DFT-r2SCAN predicts that Be2Hg2MgTe5 in #160 (at 3 GPa) has a lattice constant a of 4.269 Å, a lattice constant c of 107.0 Å, a density of 6.380 g/cm³, a mean distance to the nearest neighbour of 2.560 Å, a shortest distance from Mg to its first shell of neighbours of 2.684 Å and a longest distance from Mg to its first shell of neighbours of 2.735 Å.
DFT (LDA) predicts that NiNb2Ta8 in #12 has a density of states within about 0.4 eV of the Fermi level of 1.081 states/eV per atom.
DFT-r2SCAN predicts that Sr3MoO6 in P21/c (-2% biaxial strain in the (100) plane) (remark: doubtful) has a hole mass (harmonic mean over directions) of 3.607 m_e.
HISS predicts that rutile stannic oxide (-0.8% uniaxial strain along [110]) has a calculated band gap of 4.45 eV. In experiments on unstrained SnO2 (P42/mnm), the band gap is 3.5 eV (approximate).
SevenNet-l3i5 (machine-learned potential) predicts that AuInSn4 in I-4m2 (remark: without LO-TO splitting) has a highest zone-center phonon of 141 cm⁻¹.
DFT-r2SCAN gives SiC in P3m1 a volume of 10.7 Å³ per atom. When SiC (R3m) is measured, the volume is 10.34 Å³/atom (diffraction).
r2SCAN+D3(BJ) gives Ga2Se3S2 in Cm a volume of 23.4 Å³ per atom.
PBEsol+U gives CuCa3N2O in #123 (+1% uniaxial strain along [001]) a density of states within about 0.2 eV of the Fermi level of 0.516 states/eV per atom.
mBEEF predicts that CdAuKS2 in #13 has a calculated band gap of 2.61 eV.
DFT-HSE06 gives GaAuS2 in #122 (on the lattice of AgGaS2) a mean distance to the nearest neighbour of 2.368 Å and a mean distance from the Au site to its 4 nearest neighbours of 2.544 Å.
HISS gives FeLuNO in #123 (spins up-down-up-down) a largest spin moment on one atom of 3.575 μB and an energy relative to the parallel start of 0.048 meV per Fe atom.
DFT-r2SCAN gives AlW2TiC2 in #194 (+1.5% biaxial strain in the (0001) plane) a lattice constant a of 3.027 Å, a lattice constant c of 18.65 Å, a density of 10.47 g/cm³, a mean distance to the nearest neighbour of 2.245 Å, a shortest distance from Ti to its first shell of neighbours of 2.166 Å and a longest distance from Ti to its first shell of neighbours of 2.166 Å.